Simulation summary

Calculations on rhombohedral AuGa2La in #166 ((0001) biaxial strain, ε = -1.5%) with r²SCAN+SOC yield a volume of 21.8 Å³/atom.

With GGA-PBEsol, we obtain for Ca3GeO in Imma (+1.5% biaxial strain in the (001) plane) a volume of 20.9 Å³/atom. Experimentally, unstrained Ca3GeO (Pm-3m) has a volume of 21.14 Å³/atom (diffraction).

Calculations on orthorhombic HgPb3Sn2Te6 in #38 with GGA-PBEsol yield a volume of 31.6 Å³/atom.

Calculations on CaZn3Se3Te in R3m with GGA-PBEsol yield a volume of 26.4 Å³/atom.

With PET-OMat-S+D3(BJ) (machine-learned potential), we obtain for tetragonal BeNaSb in #129 a volume of 20.3 Å³/atom. In experiments on BeNaSb (P63/mmc), the volume is 23.10 Å³/atom (diffraction).

With GGA-PBEsol, we obtain for CuNiGe3O8 in Cm (-0.75% biaxial strain in the (100) plane) a volume of 10.2 Å³/atom.

Calculations on tetragonal F4O2Rb2Te in #87 (under uniaxial strain of -1.6% in the [001] direction) with r²SCAN yield a volume of 19.0 Å³/atom.

Calculations on monoclinic AlB2N3 in #8 (P = 4 GPa) with r²SCAN+rVV10 yield a volume of 8.4 Å³/atom.

Calculations on half-Heusler HfRhSb with r²SCAN yield a volume of 20.5 Å³/atom.

Calculations on tetragonal Si2Ti2V in #127 with BEEF-vdW yield a volume of 14.5 Å³/atom.

With WC, we obtain for chalcopyrite magnesium silicon diphosphide in #122 a volume of 21.0 Å³/atom. When it is measured, the volume is 20.65 Å³/atom (diffraction).

Calculations on tetragonal AgPdSc2 in #123 with vdW-DF-cx yield a volume of 18.4 Å³/atom.